First-principles data

InGa6As6Sb (space group R3m, no. 160) (at 4 GPa) was studied in HSE06, where its calculated min. direct gap equals 0.664 eV. Within HSE06+BSE, N (space group C2221) is found to have a 50th-percentile optical transition energy of 11.61 eV. Within WC, SrMgAg2In2 (space group P-3m1) is found to have an atomic volume of 24 Å³/atom. Mg3Cd2ZnSe6 (space group P3m1, no. 156) was studied in PBEsol0, where its calculated energy gap equals 2.7 eV. Experiment gives Ti2InN (P63/mmc) a = 3.077, c = 14.021 Å (powder, X-ray diffraction) and a density of 6.54 g/cm³ (hexagonal, X-ray density). Within GGA-PBEsol, Ti2InN (space group P63/mmc, no. 194) is found to have a lattice parameter a of 3.052 angstrom, a unit-cell parameter c of 13.89 angstrom, a theoretical density of 6.656 g cm⁻³ and a ⟨dNN⟩ of 2.297 angstrom. Within SevenNet-l3i5 (machine-learned potential), HfCrIr6 (space group P4/mmm) is found to have an E_form of -0.5 eV atom⁻¹. In the lab, PbS (rocksalt, Fm-3m) shows a smallest direct gap of 0.41 eV (300 K, direct). PbS (space group Amm2) was studied in mBJ, where its calculated min. direct gap equals 1.096 eV. Within rSCAN, C12H6N2O2S2 (space group P21/c, no. 14) is found to have a calculated min. direct gap of 1.127 eV. RbRaF6 (space group P-3, no. 147) was studied in HSE06 (remark: doubtful: the cells may differ in a second way, such as a distortion that only some of them made, so their differences needn't come from the stated change), where its near-Fermi-level density of states (DOS, window half-width ≈ 0.4 eV) equals 0.567 states/eV per atom. Within PET-OMat-S (machine-learned potential), Ti2RuNi2Al5 (space group P4/mmm, no. 123) is found to have a Voigt–Reuss–Hill shear modulus of 77.43 GPa, an E_VRH of 195.2 GPa, an elastic stiffness constant C11 of 213.9 GPa, an elastic stiffness constant C12 of 93.66 GPa, an elastic stiffness constant C13 of 106.8 GPa and an elastic stiffness constant C33 of 182.2 GPa. Within DD-PBE0, CsNa2TaSe4 (space group I-42m, no. 121) is found to have a calculated energy gap of 3.5 eV. Within HSE06+D3, molybdenum disulfide (space group P-6m2, no. 187) (+3% biaxial strain in the (0001) plane, other dimensions held) is found to have a calculated min. direct gap of 1.855 eV, an E_strain of 27.77 meV atom⁻¹ and an average in-plane stress (σxx + σyy)/2 (tensile > 0) of 7.950 GPa. Within GGA-PBEsol, Mg4SSe2Te (space group I-42m, no. 121) is found to have an elastic stiffness constant C33 of 56.92 GPa, an elastic stiffness constant C44 of 22.18 GPa, a Poisson's ratio (Voigt–Reuss–Hill average) of 0.358, a longitudinal wave velocity of the polycrystalline aggregate of 4.554 km s⁻¹, a vt (polycrystal) of 2.140 km s⁻¹ and a Debye temperature ΘD from the average sound velocity of 239.8 K. HfFe2 (space group Fd-3m, no. 227) was studied in PET-OMat-S (machine-learned potential), where its E_form equals -0.3 eV atom⁻¹. Within GGA-PBEsol, LaCuAl4Ge2 (space group R-3m) (remark: without LO-TO splitting) is found to have a top zone-centre optical mode of 303 cm⁻¹. AlTa2W5 (space group Pm, no. 6) was studied in r²SCAN+SOC, where its near-Fermi-level density of states (DOS, window half-width ≈ 0.2 eV) equals 0.496 states/eV per atom. Within GGA-PBEsol, AuBe5-type LuCu5 is found to have an atomic volume of 14 Å³/atom. Y6Cu4AgAu (space group I4/mmm, no. 139) was studied in HSEsol, where its near-Fermi-level density of states (DOS, window half-width ≈ 0.4 eV) equals 0.511 states/eV per atom. Within r²SCAN, Cd3Zn3S2Se4 (space group Cm, no. 8) is found to have an electron effective mass m* of 0.13 m_e. Within BEEF-vdW, Ni2InSn3 (space group P42/mcm, no. 132) (remark: doubtful: it includes the strain energy of another functional's geometry) is found to have an E_form of -0.1 eV atom⁻¹. C5H5BO4 (space group P21/c, no. 14) (+2.4% biaxial strain in the (001) plane) was studied in GW (G0W0 from r²SCAN), where its calculated energy gap equals 5.5 eV. Ag4In3 (space group I4/mmm, no. 139) (at 10 GPa) was studied in r²SCAN (remark: doubtful), where its near-Fermi-level density of states (DOS, window half-width ≈ 0.2 eV) equals 0.252 states/eV per atom. Pd3Al (space group P63/mmc, no. 194) was studied in HISS, where its near-Fermi-level density of states (DOS, window half-width ≈ 0.2 eV) equals 0.239 states/eV per atom, its elastic stiffness constant C11 equals 222.9 GPa, its elastic stiffness constant C12 equals 149.2 GPa, its elastic stiffness constant C13 equals 137.9 GPa, its elastic stiffness constant C33 equals 277.1 GPa and its elastic stiffness constant C44 equals -10.61 GPa. Within PET-OMat-S (machine-learned potential), BaCeCo2O6 (space group P4/mmm, no. 123) (at 4 GPa) is found to have an atomic volume of 11 Å³/atom.